| compound | symmetry | case | theory | remark | result | measured |
|---|---|---|---|---|---|---|
| AlInGa6As8 | No. 121 | - | LDA | - | hole mass (harmonic mean over directions) 0.086 m_e | - |
| InAl5P6 | No. 25 | - | PBEsol | without LO-TO splitting | highest zone-center phonon 452 cm-1 | - |
| M'-type yttrium tantalate | - | - | PBE | - | density 7.347 g/cm³; mean distance to the nearest neighbour 1.987 Å; lattice constant a 5.145 Å; lattice constant b 5.536 Å; lattice constant c 5.333 Å; β of the conventional cell 96.45 ° | a = 5.11, c = 5.292 Å (XRD, on the paper's own axes); YTaO4 (M' monoclinic, P2/c): density 7.55 g/cm³ (lightly doped phosphor) |
| Fe2RhPd | P4/mmm | - | PBEsol | not the ground state | calculated band gap 0.00 eV | - |
| MgZn3O4 | Pmm2 | - | rigid-ion Morse (force field) | - | volume 11.8 Å³/atom | - |
| ordered W0.5Mo0.5S2 | - | 2D form, -2% uniaxial strain in its plane, at right angles to a shortest lattice vector | r2SCAN | - | calculated smallest direct gap 1.893 eV | - |
| LaMnPb2 | I4/mmm | - | SCAN | not the ground state | calculated band gap 0.00 eV | - |
| Ag3Sn4 | Amm2 | - | r2SCAN | - | volume 23.0 Å³/atom | - |